Simulation summary

* YCo₂Ge₂ (space group I4/mmm), biaxially strained by +1.5% in the (001) plane: DFT-LDA volume 15.2 Å³/atom
* Al3SbTe2 (space group C2/m): HSE06 hybrid DFT volume 24.0 Å³/atom
* Sr₆Ca₂N₄Se (space group R3m), biaxially strained by +0.8% in the (0001) plane: PET-MAD-S 1.6 (machine-learned potential) volume 26.8 Å³/atom
* SnSi₄ (space group C2/m): HSE06 hybrid DFT volume 22.6 Å³/atom
* CdHg3TeSe3 (space group Cm): DFT (PBEsol) volume 30.0 Å³/atom
* HfWCu (space group P4/nmm): HSE12 volume 16.3 Å³/atom
* magnesium dioxide (space group Immm): r2SCAN+D3(BJ)+SOC volume 9.4 Å³/atom
* Sc₃Ru₃BP₂ (space group P6̄2m): DFT (PBEsol) volume 13.7 Å³/atom
* wurtzite BP (space group P63mc): GFN1-xTB (tight binding) volume 12.0 Å³/atom [experimental value: BP (F-43m): volume 11.68 Å³/atom (diffraction)]
* ZrSn₂S₆ (space group R3̄): SCAN+rVV10 volume 23.3 Å³/atom
* carborundum (space group Imm2), at a pressure of 15 GPa: vdW-DF2 volume 10.9 Å³/atom [experimental value: SiC (51-layer polytype, R3m) at ambient pressure: volume 10.34 Å³/atom (diffraction)]
* Mo6IrAl (space group Pm-3): PET-MAD-S 1.6 (machine-learned potential) volume 15.2 Å³/atom
* antiperovskite Sr₃PbO (space group Pm3̄m), biaxially strained by -1% in the (110) plane: DFT (PBEsol) volume 26.4 Å³/atom [experimental value: unstrained Sr3PbO (Pm-3m): volume 27.32 Å³/atom (diffraction)]
* La₂MnCo₃Ge₄ (space group C222): PET-OMat-S (machine-learned potential) volume 17.6 Å³/atom
* Ba₃PtAu₂As₃ (space group R32): r2SCAN meta-GGA volume 27.1 Å³/atom
* CuPt₄ (space group I4/m): DFT (PBEsol) volume 14.4 Å³/atom
* Ag₃PdNi (space group P2/m): SevenNet-0 (machine-learned potential) volume 15.9 Å³/atom
* K₃NbSeTe₃ (space group R3m): AM05 volume 37.6 Å³/atom
* In4PAs2Sb (space group P-42m): vdW-DF3-opt2 volume 29.7 Å³/atom
* Zr3Mo (space group Immm): HSE06 hybrid DFT volume 21.1 Å³/atom
* L12 Pt₃Al, -1.5% strain applied along the [111] axis: MACE-MPA-0 (machine-learned potential) volume 15.0 Å³/atom
* SrSn₂ (space group I4₁/amd): DFT-LDA volume 30.9 Å³/atom
* Li₃AgCl₄ (space group R3m): r2SCAN50+SOC volume 21.7 Å³/atom
* yttrium vanadate (space group P4/nbm): r2SCAN meta-GGA volume 11.7 Å³/atom [experimental value: YVO4 (I41/amd): volume 13.28 Å³/atom (diffraction)]